According to PBE, rhombohedral C1 Hg1 O1 Sn1 in R3m (+5.4% shear strain between [1-100] and [0001]) (remark: without LO-TO splitting) has a highest optical phonon frequency at Γ of 575 1/cm.

According to PBE+D3(BJ), trigonal Ga1 In1 S2 in P-3m1 (on the lattice of InGaSe2) (remark: without LO-TO splitting) has a highest optical phonon frequency at Γ of 290 1/cm.

According to Stillinger-Weber (force field), orthorhombic Se1 Te1 Zn2 in Pmn2₁ (remark: without LO-TO splitting) has a highest optical phonon frequency at Γ of 320 1/cm.

At the PBE level, rhombohedral zinc tin nitride in R-3m (remark: without LO-TO splitting) shows a highest optical phonon frequency at Γ of 528 1/cm.

At the r²SCAN level, BaNbO3 in Pm-3m (at 20 GPa) (remark: without LO-TO splitting) shows a highest optical phonon frequency at Γ of 656 1/cm.

According to GFN1-xTB (tight binding), SiGe in Pmma (+1.8% shear strain between [010] and [100]) (remark: without LO-TO splitting) has a highest optical phonon frequency at Γ of 434 1/cm. As measured, Si0.5Ge0.5 (diamond-type random alloy, Fd-3m) has a highest zone-centre phonon of 490 cm⁻¹ (film, 300 K, Raman scattering).

According to PBEsol, rhombohedral Cd1 O6 Sn2 Zn1 in R3 (remark: without LO-TO splitting) has a highest optical phonon frequency at Γ of 601 1/cm.

At the SevenNet-0 (machine-learned potential) level, TaNbC2 in P-6 (remark: without LO-TO splitting) shows a highest optical phonon frequency at Γ of 736 1/cm.

At the PET-OMat-S (machine-learned potential) level, rhombohedral vanadium pentoxide in R-3m (remark: without LO-TO splitting) shows a highest optical phonon frequency at Γ of 1023 1/cm. In the lab, V2O5 (layered V2O5 (PDF 41-1426), Pmmn) shows a highest zone-centre phonon of 996 cm⁻¹ (powder, operando Raman spectroscopy).

At the PBE level, cubic strontium titanate (+4.5% biaxial strain in the (001) plane) (remark: without LO-TO splitting) shows a highest optical phonon frequency at Γ of 501 1/cm. In experiments on unstrained SrTiO3 (cubic perovskite, Pm-3m), the highest zone-centre phonon is 544 cm⁻¹ (single crystal, 300 K, infrared ellipsometry).

According to MACE-MPA-0 (machine-learned potential), LiBiHf2O6 in Fm-3m (remark: without LO-TO splitting) has a highest optical phonon frequency at Γ of 875 1/cm.

According to PBEsol, TaAl12 in Im-3 (remark: without LO-TO splitting) has a highest optical phonon frequency at Γ of 336 1/cm.

At the SevenNet-l3i5 (machine-learned potential) level, rhombohedral Ga1 In1 Se3 in R-3c (remark: without LO-TO splitting) shows a highest optical phonon frequency at Γ of 221 1/cm.

According to PET-OMAD-S (machine-learned potential), rhombohedral In1 N2 Y1 in R-3m (remark: without LO-TO splitting) has a highest optical phonon frequency at Γ of 547 1/cm.

At the GFN1-xTB (tight binding) level, a 2D sheet of Pt1 S4 Zr1 (+1% uniaxial strain in its plane, at right angles to a shortest lattice vector) (remark: without LO-TO splitting) shows a highest optical phonon frequency at Γ of 308 1/cm.

According to MACE-MPA-0 (machine-learned potential), PbGeSi10 in Cm (remark: without LO-TO splitting) has a highest optical phonon frequency at Γ of 440 1/cm.

According to PBEsol, Cs2TeI6 in Fm-3m (+1% uniaxial strain along [111]) (remark: without LO-TO splitting) has a highest optical phonon frequency at Γ of 162 1/cm.

According to r²SCAN, orthorhombic lithium metagermanate in Cmc2₁ (+1% biaxial strain in the (010) plane, other dimensions held) (remark: without LO-TO splitting) has a highest optical phonon frequency at Γ of 802 1/cm.

According to PBE, cubic platinum silicide in P2₁3 (remark: without LO-TO splitting) has a highest optical phonon frequency at Γ of 287 1/cm.

According to LDA, hexagonal Mo1 O4 W1 in P-6m2 (-0.5% uniaxial strain along [1-100]) (remark: without LO-TO splitting) has a highest optical phonon frequency at Γ of 749 1/cm.

At the GFN1-xTB (tight binding) level, GeSi7 in Amm2 (at 3 GPa) (remark: without LO-TO splitting) shows a highest optical phonon frequency at Γ of 469 1/cm.

According to SevenNet-0 (machine-learned potential), trigonal Ba1 Nb3 O9 Sr2 in P-3m1 (remark: without LO-TO splitting) has a highest optical phonon frequency at Γ of 653 1/cm.

At the LDA level, TiCrC2 in P4/mmm (remark: doubtful; without LO-TO splitting) shows a highest optical phonon frequency at Γ of 748 1/cm.

At the PBEsol level, GeSiO4 in P21/c (remark: without LO-TO splitting) shows a highest optical phonon frequency at Γ of 777 1/cm.